{"compound": "Bi4Te3S3", "space_group": "Pmn21", "system": "+0.75% shear strain between [010] and [100]", "method": "TASK", "computed lowest direct bandgap [eV]": 1.494, "lab value": "unstrained Bi2Te1.5S1.5 (alloy, R-3m): band gap 0.2 eV (ARPES at 10-80 K)"}
{"compound": "ScInGa2N4", "space_group": "P3m1", "method": "CAM-B3LYP", "computed lowest direct bandgap [eV]": 5.192}